Formula  Space group  System  measured  Theory  Remark  Result
MoCu$_2$  I4/mmm  -  -  optB88-vdW  without LO-TO splitting  highest optical phonon frequency at Γ 219 cm-1
LuCuSi  P6$_3$/mmc  -  volume 17.33 Å³/atom (diffraction)  PET-OMAD-S (machine-learned potential)  -  average volume per atom 16.9 Å³/atom
RbCrS$_2$  R3m  +1% equibiaxial strain in (10$\bar{1}$0)  -  PBEsol0  doubtful: the step to a band edge, which was taken from another method's bands, may not hold here  computed band gap 3.04 eV
TiSiC$_2$  P$\bar{4}$m2  -1.5% axial strain in the [110] direction  -  HSE06  -  computed direct band gap 1.610 eV
Y$_2$In$_2$AlN$_5$  R$\bar{3}$m  -  -  PET-OMAD-S (machine-learned potential)  without LO-TO splitting  highest optical phonon frequency at Γ 616 cm-1
FeGa$_2$Se$_4$  P$\bar{4}$2m  -  -  HSE06  not the ground state  magnetic moment per atom 0.57 μB per atom
WRuIr$_2$  Ama2  -  -  AM05  doubtful  D(E) averaged from about 0.2 eV below to about 0.2 eV above E$_F$ 0.410 states/eV per atom
Cs5F4Cl  C2/m  +2.25% shear strain between [100] and [010]  -  r²SCAN  -  computed band gap 5.80 eV
CdZn$_3$O$_4$  P$\bar{4}$m2  -  CdZn3O4 (alloy, P63mc): band gap 2.46 eV (film, near-band-edge luminescence)  HSE06  -  computed direct band gap 1.828 eV
Bi1 Na1 O6 Sc2  R3  -  -  r²SCAN  -  average volume per atom 12.7 Å³/atom
LiMgTeI  R3m  -  -  LDA  -  hole effective mass (harmonic mean over directions) 0.477 m_0; Hill shear modulus 7.81 GPa; Hill-averaged Young's modulus 21.41 GPa; elastic modulus C$_{11}$ 43.81 GPa; elastic modulus C$_{12}$ 24.47 GPa
NiS2  Pnnm  on the lattice of NiSe2  unstrained NiS2 (Pa-3): highest zone-centre phonon 490 cm⁻¹ (Raman)  LDA  without LO-TO splitting  highest optical phonon frequency at Γ 333 cm-1
Ti2Rh2AsP  P-4m2  -  -  r2SCAN+D3(BJ)  -  average volume per atom 15.9 Å³/atom
BeZn2CdTe4  P-42m  -  -  r²SCAN  -  electron effective mass m* 0.16 m_0
Ti2W2C3  C2/m  -  -  r²SCAN  -  average distance from the W site to its 4 nearest neighbors 2.117 angstrom
Cd7S4Te2Se  Imm2  -  -  PBEsol  -  maximum zone-centre vibrational frequency of the computational cell 284.0 cm-1; alloy formation enthalpy from the Imm2 parent compounds Cd$_7$S$_4$Se$_3$ and Cd$_7$S$_4$Te$_3$ 0.242 meV atom⁻¹